DFT results

According to DFT-LDA, Ga4P3As in Pmm2 has an atomic volume of 20.2 Å³ per atom. According to optB88-vdW, CuInClBr in Amm2, #38 has an atomic volume of 23.5 Å³ per atom. According to DFT (PBE), wurtzite manganese mononitride has an atomic volume of 10.0 Å³ per atom. According to r2SCAN meta-GGA, B5AlSb6 in P3m1 has an atomic volume of 19.7 Å³ per atom. According to SevenNet-l3i5 (machine-learned potential), TiMoN2 in P-3m1 has an atomic volume of 10.1 Å³ per atom. According to MACE-MPA-0 (machine-learned potential), PtNiGeSi in Pm, #6 has an atomic volume of 14.5 Å³ per atom. According to DFT (PBEsol), hafnium titanate in Cm, #8 has an atomic volume of 13.2 Å³ per atom. According to PET-MAD-S 1.6 (machine-learned potential), K2Zn3N2Te in P6/mmm, #191 (at 1 gigapascals) has an atomic volume of 24.8 Å³ per atom. At the MACE-MPA-0 (machine-learned potential) level, SnSiO4 in Cmmm (-0.5% uniaxial strain along [100]) shows an atomic volume of 10.2 Å³ per atom. At the RPBE level, TiMoGeSi3 in C2 (-2.25% biaxial strain in the (001) plane) shows an atomic volume of 14.2 Å³ per atom. According to SevenNet-0 (machine-learned potential), CSi5 in P-6m2 (-0.5% biaxial strain in the (0001) plane) has an atomic volume of 16.2 Å³ per atom. Experimentally, CuI (P63mc) has a volume of 28.51 Å³/atom (diffraction). At the DFT-LDA level, beta-copper iodide in P63mc, #186 shows an atomic volume of 26.0 Å³ per atom. At the PET-OMAD-S (machine-learned potential) level, YSc3AlN5 in Cm shows an atomic volume of 11.3 Å³ per atom. According to SevenNet-l3i5 (machine-learned potential), Nb2CoNiSi2 in R-3m, #166 has an atomic volume of 15.5 Å³ per atom. At the DFT (PBE) level, CdZnTe2 in R3m (+2% uniaxial strain along [11-20]) shows an atomic volume of 33.1 Å³ per atom. At the RPBE+D3 level, antifluorite Be2Si ((001)-plane biaxial strain: +0.5%) shows an atomic volume of 12.1 Å³ per atom.